Calculated properties

crystal	symmetry	theory	result	experimental value
ZnCo3F8	C222	hybrid DFT (HSE06)	electronic permittivity 2.20; refractive index 1.48; birefringence 0.069; reflectance below the gap 0.038; electronic polarisability 10.7 Å³ per formula unit	-
Sr2Cu2US5	C2/m	hybrid DFT (HSE06)	electronic permittivity 6.10; refractive index 2.47; birefringence 0.232; reflectance below the gap 0.180; electronic polarisability 32.7 Å³ per formula unit	-
SrHBr	P4/nmm	DFT (r2SCAN)	electronic permittivity 3.63; ionic permittivity 5.53; refractive index 1.91; birefringence 0.003; reflectance below the gap 0.097; electronic polarisability 7.30 Å³ per formula unit	-
BaSrGa4O8	Imm2	DFT (r2SCAN)	electronic permittivity 3.26; ionic permittivity 7.98; refractive index 1.80; birefringence 0.041; reflectance below the gap 0.082; electronic polarisability 21.0 Å³ per formula unit	-
Ba2B2O5	P-1	DFT (r2SCAN)	electronic permittivity 2.87; ionic permittivity 6.35; refractive index 1.70; birefringence 0.086; reflectance below the gap 0.067; electronic polarisability 13.0 Å³ per formula unit	-
AgCu2VSe4	P-42m	hybrid DFT (HSE06)	electronic permittivity 6.23; refractive index 2.50; birefringence 0.124; reflectance below the gap 0.183; electronic polarisability 29.1 Å³ per formula unit	-
CdO	P6_3mc	hybrid DFT (HSE06)	electronic permittivity 4.78; refractive index 2.19; birefringence 0.013; reflectance below the gap 0.139; electronic polarisability 4.34 Å³ per formula unit	CdO (Fm-3m): electronic permittivity 5.4; CdO (monteponite (halite type), Fm-3m): refractive index 2.49 (at 589 nm)
BaAl2Ti2O8	P-3	DFT (r2SCAN)	electronic permittivity 2.90; ionic permittivity 4.75; refractive index 1.70; birefringence 0.004; reflectance below the gap 0.068; electronic polarisability 19.7 Å³ per formula unit	-
In2SnTeO8	Cmmm	hybrid DFT (HSE06)	electronic permittivity 3.93; refractive index 1.98; birefringence 0.147; reflectance below the gap 0.108; electronic polarisability 17.5 Å³ per formula unit	-
SrMgNiH4	P213	hybrid DFT (HSE06)	electronic permittivity 5.97; refractive index 2.44; birefringence 0.000; reflectance below the gap 0.176; electronic polarisability 12.1 Å³ per formula unit	-
CuV2O6	P-1	hybrid DFT (HSE06)	electronic permittivity 4.48; refractive index 2.12; birefringence 0.151; reflectance below the gap 0.129; electronic polarisability 14.2 Å³ per formula unit	-
Cr2(SO4)3	R-3	hybrid DFT (HSE06)	electronic permittivity 2.92; refractive index 1.71; birefringence 0.001; reflectance below the gap 0.069; electronic polarisability 19.7 Å³ per formula unit	-
rhombohedral Cr2S3	R-3	hybrid DFT (HSE06)	electronic permittivity 9.38; refractive index 3.06; birefringence 0.084; reflectance below the gap 0.258; electronic polarisability 15.1 Å³ per formula unit	-
matlockite-type BaBrF	-	hybrid DFT (HSE06)	electronic permittivity 3.05; refractive index 1.75; birefringence 0.022; reflectance below the gap 0.074; electronic polarisability 7.25 Å³ per formula unit	refractive index 1.738 (powder, at 589 nm, in the basal plane, grain immersion in white light)
BaSrZr2O6	Cmmm	hybrid DFT (HSE06)	electronic permittivity 4.13; refractive index 2.03; birefringence 0.009; reflectance below the gap 0.116; electronic polarisability 17.6 Å³ per formula unit	-
BaNiFeF7	Cc	r2SCAN+U and HSE06	electronic permittivity 2.50; ionic permittivity 6.53; refractive index 1.58; birefringence 0.032; reflectance below the gap 0.051; electronic polarisability 10.4 Å³ per formula unit	-
TeSe2	C2	hybrid DFT (HSE06)	electronic permittivity 13.4; refractive index 3.66; birefringence 0.890; reflectance below the gap 0.325; electronic polarisability 16.6 Å³ per formula unit	-
Co(O2)F2	P2/c	hybrid DFT (HSE06)	electronic permittivity 2.07; refractive index 1.44; birefringence 0.015; reflectance below the gap 0.032; electronic polarisability 4.27 Å³ per formula unit	-
K3BiS3	P213	r2SCAN and r2SCAN+rVV10	electronic permittivity 4.04; ionic permittivity 3.73; refractive index 2.01; birefringence 0.000; reflectance below the gap 0.113; electronic polarisability 24.7 Å³ per formula unit	-
ZnSe	R3m	hybrid DFT (HSE06)	electronic permittivity 5.97; refractive index 2.44; birefringence 0.017; reflectance below the gap 0.176; electronic polarisability 6.77 Å³ per formula unit	ZnSe (F-43m): refractive index 2.66 (wavelength given as 500-600 nm); ZnSe (zincblende, F-43m): electronic permittivity 6.2 (300 K)
Ta2O5	C2/m	hybrid DFT (HSE06)	electronic permittivity 4.39; refractive index 2.09; birefringence 0.273; reflectance below the gap 0.125; electronic polarisability 12.2 Å³ per formula unit	Ta2O5 (phase not stated): electronic permittivity 4.8, refractive index 2.28 (at 400 nm)
TlHPO3	P2_1/c	DFT (r2SCAN)	electronic permittivity 3.19; ionic permittivity 11.1; refractive index 1.79; birefringence 0.023; reflectance below the gap 0.080; electronic polarisability 9.25 Å³ per formula unit	-
monoclinic ZrF4	-	hybrid DFT (HSE06)	electronic permittivity 2.57; refractive index 1.60; birefringence 0.050; reflectance below the gap 0.054; electronic polarisability 5.03 Å³ per formula unit	refractive index 1.59 (monoclinic, at 589 nm)
CaAg2Te2	P-3m1	r2SCAN and r2SCAN+rVV10	electronic permittivity 8.07; ionic permittivity 5.49; refractive index 2.84; birefringence 0.110; reflectance below the gap 0.230; electronic polarisability 22.7 Å³ per formula unit	-